First-principles data

With LDA, we obtain for zircon-type ZrSiO₄ a computed max. energy gap near E_F of 4.376 eV and a computed occupied-unoccupied gap of 4.376 eV. Measurements on it find a band gap of 6.5 eV (body-centred tetragonal, approximate).
With HSE06@PBE, we obtain for GaAl5As6 (Pmm2) a computed max. energy gap near E_F of 2.080 eV and a computed occupied-unoccupied gap of 2.080 eV.
Calculations on a neutral gallium-on-selenium antisite (site 1 of 2) in gamma-GaSe (R3m) (supercell of 28 atoms) with PBE+D3 yield a computed max. energy gap near E_F of 0.768 eV and a computed occupied-unoccupied gap of 0.000 eV. Experimentally, undoped GaSe (R3m) has a band gap of 2.1 eV (Photoluminescence).
Calculations on SnSi₂ (Cm) with PBE0 yield a computed max. energy gap near E_F of 1.453 eV and a computed occupied-unoccupied gap of 1.453 eV.
With revTPSS, we obtain for a neutral titanium-site vacancy in Ti₂CaPbO₆ (Pmm2) (supercell of 30 atoms) (remark: doubtful) a computed max. energy gap near E_F of 1.129 eV.
With PBEsol, we obtain for GeSiO4 (Cmmm) a computed max. energy gap near E_F of 3.039 eV and a computed occupied-unoccupied gap of 3.039 eV.
With PBEsol, we obtain for fluorine at the oxygen position (site 10 of 10) in Ta₃SbO₁₀ (Pmm2) (x_F = 10%) a computed max. energy gap near E_F of 0.626 eV and a computed occupied-unoccupied gap of 0.000 eV.
With LDA, we obtain for tin at the aluminum position in 2H delafossite AlAgO₂ (1-in-8 replacement) a computed max. energy gap near E_F of 0.933 eV and a computed occupied-unoccupied gap of 0.000 eV. When undoped AlAgO2 (Pna21) is measured, the band gap is 2.83 eV.